Tersoff (force field) run on hexagonal-diamond Ge [#194], -3% (0001) biaxial strain finished: mean atomic volume = 21.6 Å³/atom [experiment: unstrained Ge (Fd-3m): volume 22.64 Å³/atom (298 K, diffraction)]
MACE-MPA-0 (machine-learned potential) run on ReFeAs [P-62m], at 7.5 GPa finished: mean atomic volume = 13.1 Å³/atom
SevenNet-0 (machine-learned potential) run on PtCs2I6 [#225], +2.4% (111) biaxial strain finished: mean atomic volume = 45.9 Å³/atom [experiment: unstrained PtCs2I6 (Fm-3m): volume 38.59 Å³/atom (diffraction)]
DFT-LDA run on Bi4Cu3Mg3 [#215] finished: mean atomic volume = 25.8 Å³/atom